Simulation summary

In the lab, In0.5Al0.5P (alloy, F-43m) shows a smallest direct gap of 2.69 eV (film, 5 K). At the GGA-PBEsol level, ordered In0.5Al0.5P in P3m1 (+0.5% isotropic strain within the (0001) plane) shows a computed band gap of 1.19 eV. According to LDA, AgIn in P4/mmm (under biaxial strain of +1% in the (100) plane, other dimensions fixed) has a density of states within about 0.2 eV of the Fermi level of 0.336 states/eV per atom and a mean Fermi velocity of 11.83 10⁵ m/s. According to LDA, InBAl2P4 in Pm has a lowest optical phonon at the zone centre (negative if imaginary) of 80.16 cm⁻¹. As measured, unstrained CoFe (Pm-3m) has a volume of 11.66 Å³/atom (diffraction). According to PET-OMat-S (machine-learned potential), CoFe in Cmmm (uniaxially strained by -1% along [001]) has a volume of 11.3 Å³ per atom.